Simulation summary

[r2SCAN+rVV10] Pd6Ge2As (10-10) surface (P-62m, #189), slab thickness = 5.9 Å: γ_surf = 1.7 J/m²
[DFT-r2SCAN] CaNi4Sn6 (I-42m, #121): unit-cell parameter a = 6.746 angstrom, unit-cell parameter c = 9.412 angstrom, crystal density = 7.653 g/cm³, average nearest-neighbor distance = 2.592 angstrom, shortest nearest-neighbor distance = 2.506 angstrom
[r2SCAN+D3(BJ)] Hf3Ti2Se9Te (P3m1, #156): electronic DOS in a window of about ±0.4 eV centered on the Fermi energy = 0.210 states/eV per atom
[PBEsol+U] Zn6AgTi7O21 (P1), middle pair (remark: doubtful: it includes the strain energy of another functional's geometry): defect pairing energy (negative when pairing is favourable) = -0.191 eV
[PBEsol+U+SOC] brannerite (UTi2O6): net magnetization = 0.2 μ_B/atom
[DFT-PBEsol] Sc3Rh2Pt (P4/mmm, #123): heat of formation = -1.1 eV atom⁻¹
[DFT-HSE06] CuRhF6 (P-31c), neutral Rh-on-Cu antisite, 48-atom cell: computed largest gap near EF = 1.065 eV, computed highest occupied to lowest unoccupied eigenvalue gap = 1.065 eV, total spin magnetic moment of the cell = 10 μ_B, maximum atom-resolved spin moment = 1.176 μ_B
[rev-vdW-DF2] Mg4ZnIn5 (100) surface (P-1, #2), slab thickness = 10.1 Å: electronic DOS in a window of about ±0.2 eV centered on the Fermi energy = 0.397 states/eV per atom
[DFT-PBEsol] HfTi3As2P2 (P3m1), (11-20) surface, 7.1 Å film: computed Eg = 0.0 eV
[DFT-HSE06] RhAsP (P21, #4) (remark: doubtful): CBM effective mass = 1.11 m0
[DFT-HSE06] Mg2GeO4 (001) surface (Fddd, #70), slab thickness = 13.5 Å: computed Eg = 4.7 eV [experiment: Mg2GeO4 (spinel, Fd-3m): optical gap 5.1 eV (film, spectroscopic ellipsometry)]
[DFT-PBEsol] MnCoPtGa (110) surface (F-43m, #216), slab thickness = 8.4 Å: net magnetization = 1.2 μ_B/atom
[r2SCAN+rVV10] BaVF6 (R-3m, #166): net magnetization = 0.1 μ_B/atom
[MACE-MPA-0 (machine-learned potential)] TaNbWMo (P4mm, #99) (remark: without LO-TO splitting): highest-frequency Γ mode without LO–TO splitting = 235 1/cm
[DFT-r2SCAN] β-TeO3: cell volume per atom = 11 Å3/atom [experiment: volume 11.35 Å³/atom (diffraction)]
[HSE12] LaNi3Zn2, (110) thin film, ca. 12 Å thick, in the ordered crystal's own setting, outermost Ni sites occupied by Pt: electronic DOS in a window of about ±0.2 eV centered on the Fermi energy = 0.333 states/eV per atom
[BEEF-vdW] HfZr5N6 (P-6m2, #187), neutral N monovacancy (V_N) (site 1 of 3), 48-atom supercell, referenced to the pure elements (remark: doubtful: it includes the strain energy of another functional's geometry): formation enthalpy = 3.2 eV
[DFT-HSE06] Rb2PdF5 (P4/mmm, #123), neutral F self-interstitial (F_i), periodic cell with 32 atoms: electronic DOS in a window of about ±0.4 eV centered on the Fermi energy = 0.082 states/eV per atom
[rVV10] 1T-TiTe2 (P-3m1, #164), Sb substituting for Ti (Sb_Ti), substitution level 1/9: substitution energy E_sub = 2.3 eV
[HSE06+D3(BJ)] Al2Te2ClBr (Cm, #8), neutral Al monovacancy (V_Al) (next to 1 Br), 36-atom supercell, referenced to the pure elements (remark: doubtful: it includes the strain energy of another functional's geometry): formation enthalpy = 3.7 eV
[DFT-r2SCAN] Li3Ag3Au5 (Cm, #8): crystal density = 12.18 g/cm³, average nearest-neighbor distance = 2.815 angstrom, unit-cell parameter a = 9.023 angstrom, lattice constant b = 4.056 angstrom, unit-cell parameter c = 10.24 angstrom, lattice parameter β (conventional cell) = 104.9 deg
[DFT-PBEsol] PdNi, (001) film, about 9 Å thick ({311} on the underlying cubic axes), with Cu for the outermost Pd: electronic DOS in a window of about ±0.2 eV centered on the Fermi energy = 1.471 states/eV per atom, spin polarization near EF = -73.97 %, maximum atom-resolved spin moment = 0.617 μ_B
[DFT-r2SCAN] RuRh4Al5 (P4/mmm, #123), Pd substituting for Ru (Pd_Ru), substitution level 1/4: unit-cell parameter a = 2.981 angstrom, unit-cell parameter c = 14.89 angstrom, doped-site bond distance d_avg, averaged over the 8 nearest neighbours = 2.604 angstrom, volumetric strain based on volume per atom = 0.197 %
[DFT-HSE06] Ru4NiSi5 (C2/m), (100) surface, 17.6 Å film: work function Φ = 5.0 eV